Simulation summary

WMoS3Se (Cm)
functional: GFN1-xTB (tight binding)
remark: doubtful: it relaxed to a cell whose proportions differ from the given one's by over 8%
mean atomic volume: 17.6 Å³/atom

monoclinic Sr6AsN (C2/m), uniaxial strain ∥ [100]: -1%
functional: TASK
density of electronic states g(E) within roughly 0.2 eV on either side of the Fermi level: 0.686 states/eV per atom

Ga2SeTe2 (Cc)
functional: hybrid DFT (HSE06)
computed bandgap energy: 2.03 eV
experiment: Ga2SeTe2 (defect zincblende with ordered vacancy planes, F-43m): band gap 1.22 eV (optical transmission and reflectance)

trigonal LaY2LuO6 (P3m1), ε_biax = -1.5% in the (0001) plane
functional: DFT (r2SCAN)
unit-cell edge length a: 3.654 angstrom
lattice parameter c: 11.98 angstrom
crystallographic density D_x: 7.042 g/cm3
avg. NN distance r_NN: 2.278 angstrom
min. O–1NN distance: 2.186 angstrom
largest O–ligand distance in the first coordination shell: 3.209 angstrom

monoclinic Cs2HfCl4Br2 (C2/m)
functional: SCAN
computed bandgap energy: 4.10 eV

Y2BiO2 (I4/mmm), +3% uniaxial strain along [100]
functional: HISS
mean atomic volume: 20.3 Å³/atom

orthorhombic TaRh2Cu (Pmmm)
functional: hybrid DFT (HSE06)
computed bandgap energy: 0.00 eV

Fr2MnI2Cl4 (I4/mmm), -0.5% biaxial strain in the (001) plane
functional: DFT (r2SCAN)
remark: without LO-TO splitting
maximum zone-center phonon frequency (no LO-TO splitting): 341 cm-1

Zr4Si3GeTe2Se2 (Fmm2)
functional: SCAN
remark: doubtful: it includes the strain energy of another functional's geometry
mixing enthalpy with respect to P4mm Zr2Si2TeSe and P4mm Zr2Ge2TeSe: 4.097 meV per atom

tetragonal InGaAl2Sb4 (P-4m2)
functional: TASK
conduction-band effective mass: 0.14 m_e

rhombohedral BaSrF2 (R-3m)
functional: hybrid DFT (HSE06)
computed bandgap energy: 0.00 eV

cubic Ba2SrSO6 (Fm-3m)
functional: DFT (r2SCAN)
mean atomic volume: 13.7 Å³/atom

rhombohedral Ba3Y4O9 (R-3), at the lattice parameters of Ba3In4O9
functional: PBE0-1/3
computed lowest direct band-gap energy E_dir: 6.898 eV
experiment: unstrained Ba3Y4O9 (R3): band gap 5.59 eV (powder, diffuse reflectance)

trigonal K3HCl2 (P-3m1), +1.5% strain along [11-20], no Poisson relaxation
functional: DFT (PBEsol)
static dielectric constant ε_0: 6.6

monoclinic YScIn2N4 (Cm)
functional: DFT (PBEsol)
remark: doubtful
static dielectric constant ε_0: 44.6

rhombohedral Cu3NbSe3Te (R3m)
functional: WC
computed bandgap energy: 1.13 eV

hexagonal BaPdP (P63/mmc)
functional: DFT (r2SCAN)
density of electronic states g(E) within roughly 0.2 eV on either side of the Fermi level: 0.592 states/eV per atom
ħω_p (directional average): 4.437 eV
free-carrier plasma energy in the ab plane: 5.377 eV
intraband plasma frequency ω_p (E ∥ c): 1.105 eV
ρ_0λ averaged over transport directions: 17.94 10⁻¹⁶ Ω m²
in-plane ρλ product: 12.50 10⁻¹⁶ Ω m²

rhombohedral CuHfAs2 (R-3m)
functional: DFT (r2SCAN)
density of electronic states g(E) within roughly 0.2 eV on either side of the Fermi level: 0.579 states/eV per atom
average electron speed at the Fermi level: 5.066 10⁵ m/s

monoclinic La2HfZrO7 (Cm), at a pressure of 15 GPa
functional: DFT (r2SCAN)
remark: without LO-TO splitting
maximum zone-center phonon frequency (no LO-TO splitting): 704 cm-1

tetragonal MgY2SnN4 (I-42m)
functional: DFT (r2SCAN)
static dielectric constant ε_0: 10.7

rhombohedral Mg5ZnS3Se3 (R3)
functional: r2SCAN+rVV10+SOC
E_form: -1.44 eV/atom

monoclinic InAl3N3P (Pm)
functional: DFT (PBEsol)
unit-cell edge length a: 5.578 angstrom
cell parameter along the b axis: 3.365 angstrom
lattice parameter c: 5.841 angstrom
crystallographic density D_x: 4.071 g/cm3
avg. NN distance r_NN: 1.972 angstrom
lattice parameter β (conventional cell): 90.08 °

orthorhombic ZrNb3Ti4Ge4 (Amm2)
functional: DFT (r2SCAN)
crystallographic density D_x: 7.034 g/cm3
avg. NN distance r_NN: 2.669 angstrom
unit-cell edge length a: 5.236 angstrom
cell parameter along the b axis: 5.235 angstrom
lattice parameter c: 14.67 angstrom
mean separation ⟨d⟩ between niobium and its 5 closest neighbors: 2.712 angstrom

Ba2PI (R3m)
functional: PET-OMAD-S (machine-learned potential)
E_form: -1.46 eV/atom

monoclinic SnGe2Br6 (C2/m)
functional: r2SCAN+rVV10
remark: doubtful
lowest optical phonon frequency at Γ (imaginary shown as negative): -41.01 cm-1

NbZrN (P4/nmm)
functional: SevenNet-l3i5 (machine-learned potential)
compression modulus: 117 GPa

rhombohedral Mn3W3Si2 (R32)
functional: hybrid DFT (HSE06)
density of electronic states g(E) within roughly 0.4 eV on either side of the Fermi level: 0.464 states/eV per atom
Hill shear modulus: 144.0 GPa
E_Hill: 370.5 GPa
highest zone-center phonon frequency of the computed cell: 363.3 cm-1
Poisson's ratio (Hill): 0.287
longitudinal wave velocity of the polycrystalline aggregate: 6.174 km/s

tetragonal Cs2PbBr2ClI (I4mm)
functional: DFT (r2SCAN)
remark: doubtful: the cell and its end members may not have kept one structure
mixing enthalpy with respect to I4mm Cs2PbBr3I and I4mm Cs2PbCl3I: 14.86 meV per atom

hexagonal Ir2B3 (P63/mmc)
functional: SCAN
mean atomic volume: 10.0 Å³/atom

H2InBr5 (P1)
functional: HSE06+D3(BJ)
computed bandgap energy: 4.05 eV

hexagonal ZnO (P63mc)
functional: hybrid DFT (HSE06)
computed bandgap energy: 2.40 eV
experiment: ZnO (hexagonal, P63mc): band gap 3.3 eV

rhombohedral YZrN2 (R-3m)
functional: DFT (r2SCAN)
unit-cell edge length a: 3.324 angstrom
lattice parameter c: 16.48 angstrom
crystallographic density D_x: 6.572 g/cm3
avg. NN distance r_NN: 2.332 angstrom